Task: estimate the PET-OMat-S (machine-learned potential) result for WAg2Ni [P4/mmm].
Answer: frequency of the lowest Γ-point optical mode (negative values denote imaginary frequencies) 51.18 1/cm

Task: estimate the HSE06 result for MgPb3Sn2S6 [P3m1] (on the lattice of MgPb3Sn2Se6).
Answer: calculated band-gap energy 1.36 eV

In the lab, AgTlI2 (I4/mcm) shows a volume of 33.30 Å³/atom (diffraction).
Task: estimate the PET-OMat-S (machine-learned potential) result for AgTlI2 [I4/mcm].
Answer: mean atomic volume 35.6 Å3/atom

Q: What does HSE06 give for MnBeGeSiAs4 [I-4]?
A: The calculated band-gap energy is 0.69 eV.

Q: What does MACE-MPA-0 (machine-learned potential) give for Ag2ScBSe4 [I-4]?
A: The mean atomic volume is 24.0 Å3/atom.

Task: estimate the HSE06 result for RuRh3Al4 [Pmmm].
Answer: Debye temperature (elastic) 564.5 K

Q: What does r²SCAN give for Rb2Cs2HgP2 [R-3m]?
A: The formation energy per atom is -0.46 eV/atom.

Task: estimate the r²SCAN result for ordered Sc0.5Ga0.5N [R3m] (remark: without LO-TO splitting).
Answer: maximum zone-center phonon frequency (no LO-TO splitting) 707 1/cm

Task: estimate the LDA result for Pt3Au2Cu [P-3m1] (-1% uniaxial strain along [1-100]).
Answer: calculated band-gap energy 0.00 eV

Task: estimate the HSE06 result for Sb2Ti4O11 [C2/m].
Answer: mean atomic volume 12.0 Å3/atom

Q: What does MACE-MPA-0+D3(BJ) (machine-learned potential) give for Te4O4Se3S [Cm]?
A: The highest zone-center phonon frequency of the computed cell is 564.0 1/cm and the ΔE_mix vs. P21/m TeOSe and P21/m TeOS is -2.454 meV per atom.

Q: What does r²SCAN+rVV10 give for Ti6Mo2CuNi3 [I4mm]?
A: The mean density of states in a window of roughly ±0.4 eV centred on E_F is 1.029 states/eV per atom.

Task: estimate the MACE-MPA-0 (machine-learned potential) result for Ni3AuIn4 [Im-3m].
Answer: formation energy per atom -0.02 eV/atom

Task: estimate the r²SCAN result for Li2ZnSc2Se4S [Cm].
Answer: mean high-frequency relative permittivity 4.989 and long-wavelength index of refraction (isotropic average) 2.234

Q: What does HSE06 give for In2SiGeO6 [P31m]?
A: The conduction-band effective mass is 0.30 mₑ.

Q: What does PBEsol on HSE06 bands with spin–orbit coupling give for BeCN2 [I-4m2] (+3% biaxial strain in the (001) plane)?
A: The spherically averaged electron mobility μ_n (300 K) is 103.8 cm2/V·s, the average electron mobility μ_e parallel to the strain plane at 300 K is 44.41 cm2/V·s, the μ_n (300 K, normal to strain plane) is 222.5 cm2/V·s, the one-third of the trace of the hole mobility tensor at 300 K is 99.71 cm2/V·s, the average hole mobility in the strained plane at 300 K is 50.93 cm2/V·s and the hole mobility perpendicular to the strained plane at 300 K is 197.3 cm2/V·s.